At the DFT (PBEsol) level, orthorhombic Fe3Co7 (Amm2, no. 38) (-2% (001) biaxial strain) shows a V/N of 10.3 Å³ per atom.
According to DFT (PBEsol), hexagonal LaPd2 (P6/mmm, no. 191) (-1% (0001) biaxial strain) has a cell length a of 4.439 Å, a unit cell dimension c of 3.801 Å, a calculated density of 9.008 g/cm3, an average nearest-neighbor distance of 2.772 Å, a minimum distance from La to its nearest neighbors of 3.190 Å and a longest center-to-vertex distance in the La coordination polyhedron of 3.190 Å.
According to PET-OMat-S (machine-learned potential), tetragonal EuAl4 (I4/mmm, no. 139) has a V/N of 21.3 Å³ per atom.
At the PBE+U level, Fe5CdO8 (I-4m2) shows an enthalpy of formation of -1.64 eV/atom.
At the DFT (PBE) level, tetragonal zirconium nitride (I4/mmm, no. 139) (10 GPa) shows a mean density of states in a window of roughly ±0.4 eV centred on E_F of 0.304 states/eV per atom.
At the GW (G0W0@PBE) level, SiGe (R-3m) shows a calculated band-gap energy of 0.90 eV. Measurements on Si0.5Ge0.5 (alloy, amorphous) find an optical gap of 1.45 eV (film, hydrogenated a-Si,Ge:H, about 50 at.% Ge, glow discharge, Tauc plot).
According to PET-OMat-S (machine-learned potential), Rb2Mg2SbBi (P4mm) has a V/N of 36.0 Å³ per atom.
According to MACE-MPA-0 (machine-learned potential), trigonal Cd8S4Se3Te (P3m1, no. 156) has a bulk modulus of 43 GPa.
According to DFT (PBEsol), monoclinic In4GaAs3Sb2 (Cm, no. 8) (-1.6% (010) biaxial strain) has a strain energy per atom of 4.811 meV atom⁻¹ and an average in-plane stress (tensile positive) of -1.603 GPa.
At the HSE06@PBE level, 2H-tungsten diselenide (-0.5% (0001) biaxial strain) shows a calculated band-gap energy of 1.27 eV. Experiment gives WSe2 (P63/mmc) a band gap of 1.2 eV (n-type).
According to PBE+D3(BJ), P-gold(I) bromide (-2% uniaxial strain parallel to [100]) (remark: without LO-TO splitting) has a highest optical phonon frequency at Γ of 240 1/cm.
According to DFT (r2SCAN), monoclinic Au2In2SeS3 (C2, no. 5) has an enthalpy of formation of -0.46 eV/atom.
According to DFT (PBEsol), tetragonal Na2NiCl4 (I41/amd, no. 141) ((001) in-plane biaxial strain of +4.5%, no out-of-plane cell relaxation) has an average nearest-neighbor distance of 2.419 Å, a minimum distance from Ni to its nearest neighbors of 2.261 Å and a longest center-to-vertex distance in the Ni coordination polyhedron of 2.261 Å.
At the DFT (r2SCAN) level, hexagonal Co4MgGe (P-6m2, no. 187) (15 GPa) shows a magnetization M of 0.95 μB/atom.
According to DFT (r2SCAN), ZnMn2O4 (I41/a) (remark: not the ground state) has a maximum site-projected spin moment of 3.732 Bohr magnetons.
At the PET-OMat-S (machine-learned potential) level, tetragonal AgAu2N (P4/mmm, no. 123) shows a bulk modulus of 84 GPa.
According to DFT (PBEsol), Li2BiNbO6 (R3) (+1.5% uniaxial strain along [0001]) has an effective mass of electrons of 0.76 m_0.
At the DFT (PBEsol) level, half-Heusler TiPdSn (F-43m, no. 216) shows a calculated direct band gap of 1.245 eV.
According to optB88-vdW, trigonal In2NP (P3m1, no. 156) has a V/N of 21.3 Å³ per atom.
At the DFT (PBE) level, a nanosheet of Bi2Se2Te (-2% equibiaxial in-plane strain) shows a strain energy per atom of 6.687 meV atom⁻¹ and an average in-plane stress σ_2D (+ tensile, − compressive) of -1.629 N/m.
At the r2SCAN+rVV10 level, orthorhombic Sn3C2Ge (Imm2, no. 44) (remark: doubtful: it includes the strain energy of another functional's geometry) shows an enthalpy of formation of 0.63 eV/atom.
At the HSE06@PBE level, rhombohedral AlIn2GaS6 (R3, no. 146) shows a calculated band-gap energy of 1.88 eV.
At the DFT (PBEsol) level, rock-salt SnSe (Fm-3m) (+1% biaxial strain in the (001) plane) shows a V/N of 26.7 Å³ per atom. Measurements on unstrained SnSe (Fm-3m) find a volume of 27.27 Å³/atom (diffraction).
According to MACE-MPA-0 (machine-learned potential), tetragonal Li2TaAsO6 (P4/m, no. 83) has a V/N of 10.6 Å³ per atom.
At the DFT (PBE) level, a sheet of Sb2Te3 shows an E_vac − E_VBM of 4.92 eV.
According to DFT (PBEsol), MgCdTe2 (P-4m2) (+2.4% uniaxial strain along [001]) has a lowest Γ-point phonon frequency excluding acoustic modes (imaginary reported as negative) of 43.44 1/cm.
At the DFT (PBE) level, rhombohedral KLi6BiO6 (R-3m, no. 166) (+0.5% uniaxial strain parallel to [1-100]) shows a low-frequency dielectric constant of 10.8.
At the DFT (PBEsol) level, tetragonal Ca6CAs2Te (P4/mmm, no. 123) shows a calculated density of 2.863 g/cm3, an average nearest-neighbor distance of 2.895 Å, a cell length a of 5.287 Å, a unit cell dimension c of 10.99 Å and an average of the 6 shortest interatomic distances from the As site of 2.730 Å.
At the DFT (PBE) level, Bi2RuFeO6 (R3) shows a cell length a of 5.665 Å, a unit cell dimension c of 13.85 Å, a calculated density of 8.683 g/cm3 and an average nearest-neighbor distance of 2.088 Å.
At the hybrid DFT (HSE06) level, rosiaite (lead metaantimonate) shows a calculated band-gap energy of 3.15 eV. In experiments on it, the band gap is 3.54 eV (powder, UV-vis diffuse reflectance).
According to optB88-vdW, Ti3HfCN3 (R3m) (-1% biaxial strain in the (0001) plane) has a V/N of 10.1 Å³ per atom.
At the DFT (r2SCAN) level, MgGe2ZrO5 (P3m1) (-0.75% biaxial strain in the (0001) plane) shows a harmonic mean of the directional hole effective masses of 4.405 m_0.